First-principles data

MACE-MPA-0 (machine-learned potential) run on Ca6Cd2N in Fm-3m, -0.5% biaxial strain in the (111) plane finished: energy relative to the unstrained cell = 0.284 meV/atom, mean in-plane stress, positive in tension = -0.319 GPa
BEEF-vdW run on LaPd4Al2 in I4/mmm finished: density of states within about 0.2 eV of the Fermi level = 0.474 states/eV per atom
N12 run on SrCaMgH6 in P3m1, No. 156 finished: hole mass (harmonic mean over directions) = 0.446 m_e, shear modulus (Hill average) = 42.63 GPa, Young's modulus (Hill average) = 99.80 GPa, elastic constant C11 = 109.1 GPa, elastic constant C12 = 15.56 GPa
LDA run on CsCl-type lead selenide, P = 4 GPa finished: calculated band gap = 0.00 eV [observed: PbSe (phase not stated) at ambient pressure: band gap 0.26 eV (300 K, thermal band gap)]
PBEsol run on Cr3Sn in Pm-3n, No. 223, keeping the Cr3Al lattice finished: bulk modulus = 363 GPa
r²SCAN run on ordered Sn1.5Ge3.5C in Cm, No. 8 finished: formation energy = 0.50 eV/atom
PET-OMat-S (machine-learned potential) run on Ta6Mo in I4/mmm, No. 139 finished: volume = 17.8 Å³/atom
PBEsol run on CaPbSn2O6 in Pmm2, No. 25, P = 3 GPa finished: volume = 13.1 Å³/atom
PBEsol run on Rb2CaBr2I2 in I4/mmm, on the lattice of Rb2CaCl2I2 finished: shear modulus (Hill average) = 7.69 GPa, Young's modulus (Hill average) = 20.82 GPa, elastic constant C11 = 63.01 GPa, elastic constant C12 = 13.16 GPa, elastic constant C13 = 8.88 GPa
r²SCAN run on CoPt2Ni9 in P4/mmm, +1.6% uniaxial strain along [100] finished: density of states within about 0.4 eV of the Fermi level = 1.103 states/eV per atom, spin polarisation near the Fermi level = -71.82 %, largest spin moment on one atom = 2.052 μB, energy relative to the unstrained cell = 1.575 meV/atom, uniaxial stress, positive in tension = 2.838 GPa
MACE-MPA-0 (machine-learned potential) run on Rh4Pt6Ni2CuAu3 in P1 finished: bulk modulus = 205 GPa
PBEsol run on KH2PO3S in Cm, No. 8, biaxial ε∥ = +2%, (001) plane finished: static dielectric constant = 7.1
LAK run on TaFe6Cd in P4/mmm, No. 123, keeping the TaFe6Ga lattice finished: density of states within about 0.2 eV of the Fermi level = 0.471 states/eV per atom, spin polarisation near the Fermi level = -65.97 %, largest spin moment on one atom = 2.522 μB
r²SCAN run on Ir5Pt3Ni2 in Cm, No. 8, Cm ordering, 52% unlike pairs finished: volume = 14.0 Å³/atom
PBEsol run on AgKMnTe2 in I-4m2 finished: hole mass (harmonic mean over directions) = 0.534 m_e, largest spin moment on one atom = 3.974 μB
MACE-MPA-0 (machine-learned potential) run on SrGaTaO5 in C2/c, No. 15 finished: lowest optical phonon at the zone centre (negative if imaginary) = 64.99 cm⁻¹
r2SCAN+D3(BJ) run on C7H11NO4 in P21, No. 4, P = 4 GPa finished: hole mass (harmonic mean over directions) = 2.111 m_e
DD-r2SCANH run on Bi2OS2 in P4/nmm, No. 129, P = 4 GPa finished: calculated band gap = 1.18 eV [observed: Bi2OS2 (tetragonal layered, CeOBiS2 type, P4/nmm) at ambient pressure: band gap 0.99 eV (powder, diffuse reflectance)]
HSE06 run on VMo5Sn2 in P-4m2, No. 115 finished: calculated band gap = 0.00 eV
r²SCAN run on H8TiP2F6 in P-3m1, No. 164 (remark: doubtful) finished: electron effective mass = 5.29 m_e
PBEsol run on VCu5 in Cmmm, No. 65, keeping the VIr5 lattice finished: density of states within about 0.2 eV of the Fermi level = 0.770 states/eV per atom, spin polarisation near the Fermi level = 31.46 %, largest spin moment on one atom = 1.899 μB
r²SCAN run on MgNiZn10 in Imm2, No. 44 finished: calculated band gap = 0.00 eV
PBEsol run on Mg3SeTe2 in I-4m2, No. 119 finished: formation energy = -0.94 eV/atom
MACE-MPA-0 (machine-learned potential) run on BaFe2SnO6 in P4/mmm finished: elastic constant C44 = 44.00 GPa, Poisson's ratio (Hill average) = 0.387